DFT results

| compound | symmetry | case | functional | remark | result | expt. |
|---|---|---|---|---|---|---|
| Pr5Si3O9N3 | P6_3/m, no. 176 | - | r2SCAN | - | E_f -2.90 eV atom⁻¹ | - |
| KNiF4 | Cmcm, no. 63 | - | r2SCAN+U | - | E_f -2.31 eV atom⁻¹ | - |
| half-Heusler LiCdP | F-43m, no. 216 | - | r2SCAN | - | E_f -0.57 eV atom⁻¹ | - |
| elpasolite Cs2NaBiF6 | Fm-3m, no. 225 | - | DD-r2SCANH with spin-orbit coupling | - | bandgap difference (lowest direct − fundamental, DD-r2SCANH) 0.42 eV | - |
| NaLiSi3O7 | Cc | - | an optimally tuned hybrid | - | theoretical E_gap 9.25 eV | - |
| SrBe2Ge2O7 | Pmn21 | - | r2SCAN | - | E_f -2.50 eV atom⁻¹ | - |
| anti-NiAs-type CrH | - | - | PBE | - | net magnetic moment μ 0.00 μB/atom | - |
| tetragonal perovskite KCrF3 | - | element: Cr | PBEsol+U+V | - | mean linear-response U 6.77 eV; average intersite interaction V with the ligands from linear-response theory 1.39 eV; fraction of d character at the top of the valence band in PBEsol+U+V 70 % | - |
| LiTlPdF6 | R-3, no. 148 | - | r2SCAN | - | crystal density 5.69 g/cm³; formation energy with respect to competing phases 65 meV per atom; energy of cohesion 3.47 eV atom⁻¹ | - |
| BaMo2O4 | P2_1/m, no. 11 | - | r2SCAN+U | - | theoretical direct band gap 2.61 eV | - |
| Co2Fe3VO8 | C2/m, no. 12 | - | r2SCAN+U | - | crystal density 5.20 g/cm³; formation energy with respect to competing phases 5 meV per atom | - |
| Cd4SiSe6 | Cc, no. 9 | - | r2SCANh | - | mean atomic volume 26.6 Å3/atom | volume 25.83 Å³/atom (diffraction) |
| CeCo2P4 | I4/mmm, no. 139 | - | r2SCAN | - | largest atomic magnetic moment 0.98 μB; magnetisation μ_0M 0.00 T; unsigned degree of spin polarisation at E_F 0.0 %; E(lowest non-FM order) − E(FM) -104 meV per magnetic atom | - |
| PaOF2 | P6_3/mmc, no. 194 | - | r2SCAN | the magnetic order is undecided | largest atomic magnetic moment 0.80 μB; magnetisation μ_0M 0.00 T; E(lowest non-FM order) − E(FM) 0.0 meV per magnetic atom | - |
| perovskite LiNiH3 | - | - | r2SCAN | - | mean atomic volume 6.7 Å3/atom | - |
| CaMgNiH4 | P2_13, no. 198 | - | r2SCAN+rVV10 | - | E_f -0.48 eV atom⁻¹ | - |
| Ca2SiSe4 | Fd-3m, no. 227 | - | HSE06 | - | theoretical E_gap 0.91 eV | - |
| Li3Ni4RuO8 | R-3m, no. 166 | - | r2SCAN | - | mean atomic volume 8.8 Å3/atom | - |
| HgPdS2 | C2/m | - | r2SCAN | - | electronic part of the relative permittivity at the r²SCAN level 10.40 | - |
| PoSe2 | C2/m, no. 12 | - | r2SCAN+D4 | - | E_f -0.07 eV atom⁻¹ | - |
| RbAlGe2O6 | C2/m, no. 12 | - | HSE06 | - | theoretical direct band gap 6.28 eV | - |
| ordered Cs0.25Rb0.75Au | Pm-3m, no. 221 | - | PBE | - | net magnetic moment μ 0.00 μB/atom | - |
| Ti7O9 | C2/m | - | r2SCAN | - | largest atomic magnetic moment 0.49 μB; magnetisation μ_0M 0.00 T; unsigned degree of spin polarisation at E_F 0.0 % | - |
| TaSi2PN6 | P-1, no. 2 | - | HSE06 | - | theoretical E_gap 2.75 eV | - |
| Mg2IrH5 | Cmcm, no. 63 | - | the Wannier-Mott model (on r2SCAN's masses and permittivity) | - | theoretical binding energy of the exciton associated with the optical gap 0.13 eV | - |
| LiBa4Sb3O12 | Im-3m, no. 229 | - | r2SCAN | - | net magnetic moment μ 0.00 μB/atom | - |
| K2FeO3 | Cmcm, no. 63 | - | r2SCAN | - | E(lowest non-FM order) − E(FM) -0.9 meV per magnetic atom | - |
| Al2TiO5 | Amm2, no. 38 | - | r2SCAN+rVV10 | - | net magnetic moment μ 0.00 μB/atom | - |
| T′-type La3Ni2O6 | - | - | r2SCAN | - | crystal density 6.90 g/cm³; formation energy with respect to competing phases 53 meV per atom; energy of cohesion 6.25 eV atom⁻¹; N(E_F) 0.18 per eV per atom | - |
| V3Pd2H3 | I4/mmm, no. 139 | - | r2SCAN | - | theoretical E_gap 0.00 eV | - |
| CoMn3O4 | Cmmm, no. 65 | - | r2SCAN+U | - | largest atomic magnetic moment 4.24 μB; magnetisation μ_0M 0.00 T; E(lowest non-FM order) − E(FM) -66 meV per magnetic atom | - |
| SmPt2B | P6_222, no. 180 | - | PBE | 4f moments left out | net magnetic moment μ 0.00 μB/atom | - |